DFT results

Hf5CN4 [C2/m, no. 12] by MACE-MPA-0 (machine-learned potential) -> average volume per atom 12 Å3/atom
RbTlO [C2/m, no. 12] by SevenNet-l3i5 (machine-learned potential) -> average volume per atom 27 Å3/atom
Cs2MnBr6 [Fm-3m, no. 225] by PET-OMat-S (machine-learned potential) -> average volume per atom 37 Å3/atom
Sc8AsPS4 [Amm2] by DFT-r2SCAN -> average volume per atom 19 Å3/atom
ordered NbMnNiAl0.5Ga0.5 [P-4m2, no. 115] by PET-OMat-S (machine-learned potential) -> average volume per atom 14 Å3/atom
IrCo [P-6m2] by DFT-r2SCAN -> average volume per atom 13 Å3/atom
Mg2ScSn3 [Cmmm, no. 65] by r²SCAN+D3(BJ)-ATM -> average volume per atom 23 Å3/atom
Mo4CdGeC2 [Amm2] by DFT-r2SCAN -> average volume per atom 14 Å3/atom
Cs2TaCl4I2 [I4/mmm, no. 139] by MACE-MPA-0 (machine-learned potential) -> average volume per atom 38 Å3/atom
ordered CsK0.5Rb0.5TeSe2 [Cm, no. 8] by DFT-r2SCAN -> average volume per atom 37 Å3/atom
MnCoGe [Pnma] by DFT-r2SCAN -> average volume per atom 13 Å3/atom
Ba2NiSbO6 [Fm-3m] by DFT (LDA) -> average volume per atom 12 Å3/atom
ordered Mn2CoSn0.5Si0.5 [P-4m2, no. 115] by PET-OMat-S (machine-learned potential) -> average volume per atom 12 Å3/atom
LiLuRhSb [Imm2] by DFT-PBEsol -> average volume per atom 17 Å3/atom
K4AuCuAsP [Cm, no. 8] by MS1 -> average volume per atom 28 Å3/atom
La8Ge3Se5 [R-3m, no. 166] by PET-OMat-S (machine-learned potential) -> average volume per atom 30 Å3/atom
CsBiN [C2/m, no. 12] by r²SCAN+SOC -> average volume per atom 38 Å3/atom
BaRh2B2 [I4/mmm, no. 139] by DFT-PBEsol -> average volume per atom 17 Å3/atom [measured: volume 17.24 Å³/atom (diffraction)]
ordered Na0.75Li0.25S [C222, no. 21] by vdW-DF3-opt1 -> average volume per atom 26 Å3/atom
Cs4RuO4 [C2/m, no. 12] by DFT-PBEsol -> average volume per atom 24 Å3/atom
Si2GeO6 [C2] by DFT-r2SCAN -> average volume per atom 13 Å3/atom
ordered Cd0.2Hg0.8Se0.2S0.2Te0.6 [Pm, no. 6] by Stillinger-Weber (force field) -> average volume per atom 31 Å3/atom
Ga5BN6 [P-62m, no. 189] by r²SCAN+rVV10 -> average volume per atom 12 Å3/atom
wolframite-type iron(II) molybdate by DFT-PBEsol -> average volume per atom 11 Å3/atom
FeCo2Pt5Ni2 [P4/mmm, no. 123] by DFT-PBEsol -> average volume per atom 13 Å3/atom
ordered Al0.625Ga0.375P0.5As0.5 [P1, no. 1] by PET-OMat-S (machine-learned potential) -> average volume per atom 18 Å3/atom
K3NaOBr2 [I4mm] by DFT-PBEsol -> average volume per atom 29 Å3/atom
LaOH [R-3m, no. 166] by MACE-MPA-0 (machine-learned potential) -> average volume per atom 16 Å3/atom
MgRuO3 [P6322] by MACE-MPA-0 (machine-learned potential) -> average volume per atom 11 Å3/atom
VRh8 [I4/mmm, no. 139] by DFT-PBEsol -> average volume per atom 13 Å3/atom
KYSiSe3S [P21] by DFT-PBEsol -> average volume per atom 26 Å3/atom
Zr2Ti2As4Te3Se [C2] by DFT-r2SCAN -> average volume per atom 21 Å3/atom